double perovskite MgLa2GeO6 was studied in r²SCAN+D3(BJ) (remark: without LO-TO splitting), where its maximum zone-center phonon frequency (no LO-TO splitting) equals 738 1/cm.

the Cu-Al compound CuAl3 [Pm-3n, cubic] was studied in SOGGA11 (remark: without LO-TO splitting), where its maximum zone-center phonon frequency (no LO-TO splitting) equals 450 1/cm.

V4NiPd [Cmmm] (+3% biaxial strain in the (001) plane) was studied in DFT-PBEsol (remark: without LO-TO splitting), where its maximum zone-center phonon frequency (no LO-TO splitting) equals 288 1/cm.

Within PBEsol+U+D3(BJ)-ATM, VAsO5 [P4/nmm, tetragonal] (remark: without LO-TO splitting) is found to have a maximum zone-center phonon frequency (no LO-TO splitting) of 1011 1/cm.

CdHg2Se2Te [Cmc21, orthorhombic] was studied in DFT (r2SCAN) (remark: without LO-TO splitting), where its maximum zone-center phonon frequency (no LO-TO splitting) equals 181 1/cm.

Na2Fe2OTe2 [I4/mmm, tetragonal] (on the lattice of Na2Fe2OSe2) was studied in DFT-PBEsol (remark: without LO-TO splitting), where its maximum zone-center phonon frequency (no LO-TO splitting) equals 408 1/cm.

MgPdInSn [P3m1] was studied in DFT-PBEsol (remark: without LO-TO splitting), where its maximum zone-center phonon frequency (no LO-TO splitting) equals 232 1/cm.

titanium niobium telluride (Ti2NbTe2) [I4/mmm, tetragonal] was studied in vdW-DF2 (remark: without LO-TO splitting), where its maximum zone-center phonon frequency (no LO-TO splitting) equals 227 1/cm.

cinnabar-type HgSe [P3221, trigonal] (+1.5% biaxial strain in the (11-20) plane) was studied in MACE-MPA-0+D3(BJ) (machine-learned potential) (remark: without LO-TO splitting), where its maximum zone-center phonon frequency (no LO-TO splitting) equals 205 1/cm. Experiment gives unstrained HgSe (F-43m) a highest zone-centre phonon of 133 cm⁻¹ (90 K, Raman scattering).

cesium potassium silver antimonide (CsKAgSb) [P21/m, monoclinic] (-3.6% biaxial strain in the (001) plane) was studied in DFT-PBEsol (remark: without LO-TO splitting), where its maximum zone-center phonon frequency (no LO-TO splitting) equals 200 1/cm.

Within SevenNet-0 (machine-learned potential), the Ta-V compound Ta2V3 [Fmmm, orthorhombic] (remark: without LO-TO splitting) is found to have a maximum zone-center phonon frequency (no LO-TO splitting) of 245 1/cm.

Within DFT-PBEsol, magnesium mercury telluride (MgHg2Te3) [P3m1, trigonal] (remark: without LO-TO splitting) is found to have a maximum zone-center phonon frequency (no LO-TO splitting) of 246 1/cm.

strontium bismuth tin oxide (SrBi2SnO6) [R3, rhombohedral] (at 4 GPa) was studied in DFT-PBEsol (remark: without LO-TO splitting), where its maximum zone-center phonon frequency (no LO-TO splitting) equals 590 1/cm.

Within DFT (r2SCAN), chromium silver sulfide (CrAg3S4) [P-43m, cubic] (on the lattice of CrAg3Se4) (remark: without LO-TO splitting) is found to have a maximum zone-center phonon frequency (no LO-TO splitting) of 387 1/cm.

γ-Ni2SiO4 (+1.6% biaxial strain in the (110) plane, other dimensions held) was studied in DFT (r2SCAN) (remark: without LO-TO splitting), where its maximum zone-center phonon frequency (no LO-TO splitting) equals 803 1/cm. Measurements on unstrained Ni2SiO4 (Fd-3m) find a highest zone-centre phonon of 848 cm⁻¹ (Raman).

Pb2O3 [P21/c] (+3% uniaxial strain along [100]) was studied in DFT (r2SCAN) (remark: without LO-TO splitting), where its maximum zone-center phonon frequency (no LO-TO splitting) equals 566 1/cm.

Ba3Pd3Zn3AlSi2 [Cm] was studied in DFT-PBEsol (remark: without LO-TO splitting), where its maximum zone-center phonon frequency (no LO-TO splitting) equals 329 1/cm.

In6P3AsSb2 [P3m1] (-1.5% uniaxial strain along [1-100]) was studied in PET-OMat-S (machine-learned potential) (remark: without LO-TO splitting), where its maximum zone-center phonon frequency (no LO-TO splitting) equals 297 1/cm.

Within r²SCAN+D3(BJ), Mg2SeBr2 [P-3m1, trigonal] (remark: without LO-TO splitting) is found to have a maximum zone-center phonon frequency (no LO-TO splitting) of 341 1/cm.

Sc4InB2S [P-6m2, hexagonal] was studied in PET-MAD-S 1.6 (machine-learned potential) (remark: without LO-TO splitting), where its maximum zone-center phonon frequency (no LO-TO splitting) equals 518 1/cm.

Within SG4, In2GeTe [I-42d, tetragonal] (+1.6% biaxial strain in the (001) plane, other dimensions held) (remark: without LO-TO splitting) is found to have a maximum zone-center phonon frequency (no LO-TO splitting) of 229 1/cm.

Within DFT-PBEsol, the Hf-V-W compound HfVW [P3m1, trigonal] (remark: without LO-TO splitting) is found to have a maximum zone-center phonon frequency (no LO-TO splitting) of 210 1/cm.

Within DFT (r2SCAN), hafnium nickel silicide (HfNi2Si2) [I4/mmm, tetragonal] (remark: without LO-TO splitting) is found to have a maximum zone-center phonon frequency (no LO-TO splitting) of 517 1/cm.

potassium zinc fluoride (K3ZnF6) [P-1, triclinic] (+3% biaxial strain in the (001) plane, other dimensions held) was studied in DFT (r2SCAN) (remark: without LO-TO splitting), where its maximum zone-center phonon frequency (no LO-TO splitting) equals 432 1/cm.